Simulation summary

| Compound | Symmetry | Case | Theory | Remark | Result | measured |
|---|---|---|---|---|---|---|
| W2OsB2 | No. 58 | - | r²SCAN | - | incompressibility 365 GPa | - |
| Ag2InGaO4 | No. 164 | - | ensemble Monte Carlo (on r2SCAN's valleys corrected by HSE06) | still rising where the simulation ends | electron peak velocity v_peak 2.29 10⁷ cm/s | - |
| Pd20Te7 | No. 148 | - | r2SCAN, harmonic | - | square root of the one-axis MSD of tellurium atoms at 298 K calculated with the r²SCAN functional 0.0979 angstrom | - |
| LaMg4Ag2 | No. 136 | (701) slab | r²SCAN | - | E_vac − EF 3.35 eV | - |
| PbNd3O6 | R-3 | - | HSE | 4f levels left out | calculated bandgap 2.91 eV | - |
| Li2MgBr4 | No. 65 | - | r2SCAN+rVV10 | - | incompressibility 25 GPa | - |
| ZrMn4Ga4Al4 | No. 139 | - | GGA-PBEsol | - | average current spin polarisation with electron–phonon scattering alone 14 %; maximum current spin polarization in any direction (electron–phonon scattering only) 22 %; magnitude of the average transport spin polarization (electron–phonon scattering only) 14 %; phonon-limited electrical resistivity at 300 K in the lowest-resistivity direction 53.94 micro-ohm cm | - |
| InGeSe3 | P-31m | - | r²SCAN | - | calculated bandgap 1.17 eV | - |
| Bi2MnSe4 | No. 12 | - | r²SCAN | - | volume 27.2 Å³ per atom | - |
| RaSrMgP2 | No. 36 | temperature: 300, mass of: Ra, mass: 137.3 | Boltzmann equation in PET-MAD, on a structure that the potential relaxed and DFT didn't, with Ra's mass set to 137.3 | - | average lattice thermal conductivity at 300 K from the Boltzmann transport equation (machine-learned potential, mass of one element changed) 1.93 W m⁻¹ K⁻¹; largest principal value of the MLIP-BTE lattice thermal conductivity tensor at 300 K after mass substitution on one element 2.72 W m⁻¹ K⁻¹; lattice thermal conductivity along the least conductive direction at 300 K (BTE, machine-learned potential, atomic mass of one element changed) 1.53 W m⁻¹ K⁻¹; MLIP-BTE phonon thermal conductivity anisotropy factor (highest/lowest direction) at 300 K with one element's atomic mass modified 1.78; mean lattice thermal conductivity κl at 300 K from Boltzmann transport using an ML potential, with all elements monoisotopic and one assigned a different mass 1.94 W m⁻¹ K⁻¹; mean frequency-normalised phonon broadening at 300 K from Boltzmann transport using an ML force field with one element's atomic mass artificially changed 2.12 % | - |
| Mg3In2S6 | No. 146 | - | HSE | - | enthalpy of formation -1.15 eV per atom | - |
| Ni3RhSi4 | Pm | - | r²SCAN | - | calculated bandgap 0.00 eV | - |
| Th3N4 | No. 166 | - | HSE06 with spin-orbit coupling | - | calculated bandgap 2.25 eV | band gap = 1.7 eV |
| CuSc5S8 | F-43m | - | an optimally tuned hybrid (PBE-based) | - | optimally tuned short-range exact-exchange fraction 26.1 %; Wannier function spread (tuning orbital) 0.72 Å² | - |
| Ti10Ga3Sb3 | No. 189 | - | r²SCAN | - | ρ 6.23 g cm⁻³; energy relative to competing phases 48 meV atom⁻¹; atomisation energy per atom 4.48 eV per atom; Fermi-level density of states 0.61 per eV per atom | - |
| Hf2NbTe2 | No. 139 | (001) slab | r2SCAN+rVV10 | - | specific surface energy 0.24 J m-2 | - |